Task: estimate the HSE06 hybrid DFT result for PbSn4SeTe4 (space group I4mm) (remark: doubtful: the step to a band edge, which was taken from another method's bands, may not hold here).
Answer: calculated min. direct gap 0.421 eV

Q: What does DFT (PBE) give for the tungsten molybdenum oxide W$_3$MoO$_{12}$ (space group P4/mmm, No. 123) (biaxially strained by +2% in the (110) plane, cell otherwise fixed)?
A: The calculated min. direct gap is 0.223 eV.

Q: What does PBE0@PBE give for the indium gallium phosphide In$_2$GaP$_3$ (space group Imm2, No. 44)?
A: The calculated min. direct gap is 2.272 eV.

Q: What does HSE06@PBE give for GeSi$_2$O$_6$ (space group C2, No. 5) ((100) plane strained biaxially by +0.8%)?
A: The calculated min. direct gap is 6.862 eV.

Experimentally, unstrained Se (P3221) has a smallest direct gap of 1.95 eV (at an unstated temperature).
Q: What does DFT-LDA give for Se (space group P3$_1$21, No. 152) ((0001) plane strained biaxially by -0.75%)?
A: The calculated min. direct gap is 0.317 eV.

Q: What does HSE03 give for the zinc aluminum oxide ZnAl$_2$O$_4$ (space group Fd$\bar{3}$m, No. 227) (lattice parameters set to ZnGa$_2$O$_4$ values)?
A: The calculated min. direct gap is 4.943 eV.

Measurements on CdZnSe2 (alloy, F-43m) find a band gap of 2.1 eV (experimental value quoted from Adachi's 2009 compilation).
Q: What does PBE0@PBE give for the cadmium zinc selenide CdZnSe$_2$ (space group P3m1, No. 156)?
A: The calculated min. direct gap is 2.344 eV.

Task: estimate the HSE06@PBE result for CdZnTe2 (space group Pmn21) (-1% biaxial strain in the (001) plane).
Answer: calculated min. direct gap 1.620 eV

Q: What does HSE06@PBE give for a two-dimensional crystal of Mo$_2$S$_3$Se (under an in-plane biaxial strain of -1%)?
A: The calculated min. direct gap is 2.288 eV.

Q: What does HSE06@PBE give for a two-dimensional crystal of GeS?
A: The calculated min. direct gap is 1.959 eV.

Experiment gives AlN (F-43m) a smallest direct gap of 5.93 eV (film, spectroscopic ellipsometry).
Q: What does DFT (PBE) give for the aluminum nitride AlN (space group P6$_3$/mmc, No. 194) (NiAs-type input structure)?
A: The calculated min. direct gap is 4.844 eV.

Q: What does PBE0@PBE give for GeSn$_3$S$_5$Se$_3$ (space group Pm, No. 6) ((001) plane strained biaxially by +0.8%)?
A: The calculated min. direct gap is 1.946 eV.

Q: What does GW (G0W0 from PBE) give for the scandium indium gallium oxide ScInGa$_2$O$_6$ (space group R3, No. 146) ((0001) plane strained biaxially by +2.25%)?
A: The calculated min. direct gap is 3.936 eV.

Task: estimate the LAK result for GeSi$_2$N$_4$ (space group P2$_1$/m, No. 11) (+1% strain applied along the [001] axis).
Answer: calculated min. direct gap 4.395 eV

When unstrained GaSb (F-43m) is measured, the band gap is 0.67 eV (direct).
Q: What does PBEsol+SOC give for zincblende GaSb (biaxially strained by +2% in the (001) plane, cell otherwise fixed) (remark: doubtful: the gap is so narrow that the bands may be crossed or inverted)?
A: The calculated min. direct gap is 0.052 eV.

Task: estimate the DFT (PBEsol) result for Al$_2$Ga$_2$PAs$_3$ (space group Cm, No. 8) (-2% strain applied along the [100] axis).
Answer: calculated min. direct gap 0.833 eV

Q: What does r2SCAN+rVV10 give for the gallium aluminum arsenide Ga$_2$AlAs$_3$ (space group P3m1, No. 156) (biaxially strained by +3% in the (0001) plane, cell otherwise fixed)?
A: The calculated min. direct gap is 0.695 eV.

Task: estimate the DFT (PBEsol) result for the molybdenum chromium silicide MoCr$_2$Si$_6$ (space group C222, No. 21) ((010) plane strained biaxially by +1%).
Answer: calculated min. direct gap 0.424 eV

Q: What does rev-vdW-DF2+U give for pyrophanite (TiMnO$_3$) (space group R$\bar{3}$, No. 148)?
A: The calculated min. direct gap is 2.681 eV.

Experiment gives unstrained ZnSe0.5Te0.5 (alloy, F-43m) a band gap of 2.3 eV.
Q: What does PBE+D3(BJ) give for Zn$_2$SeTe (space group P3m1, No. 156) (-3.6% [0001] uniaxial strain, lateral dimensions fixed)?
A: The calculated min. direct gap is 0.908 eV.

Experiment gives Mg3CdTe4 (alloy, F-43m) a band gap of 2.8 eV (film).
Q: What does HSE06@PBE give for the magnesium cadmium telluride Mg$_3$CdTe$_4$ (space group P$\bar{4}$3m, No. 215) (strained +2.25% in shear between [001] and [110])?
A: The calculated min. direct gap is 2.436 eV.

In the lab, BaSe (NaCl type, Fm-3m) at ambient pressure shows a smallest direct gap of 3.66 eV (single crystal, 2 K, direct gap at X point).
Task: estimate the LAK result for rock-salt BaSe (space group Fm-3m) (at 1 GPa).
Answer: calculated min. direct gap 2.680 eV

When SnPbO3 (Fd-3m) is measured, the band gap is 2.8 eV (powder, UV-vis diffuse reflectance).
Task: estimate the GW (G0W0 from PBE) result for cubic perovskite SnPbO$_3$ (space group Pm$\bar{3}$m, No. 221).
Answer: calculated min. direct gap 3.243 eV

Q: What does HSE06 hybrid DFT give for NaH (space group Fm-3m) (+2% biaxial strain in the (001) plane)?
A: The calculated min. direct gap is 5.692 eV.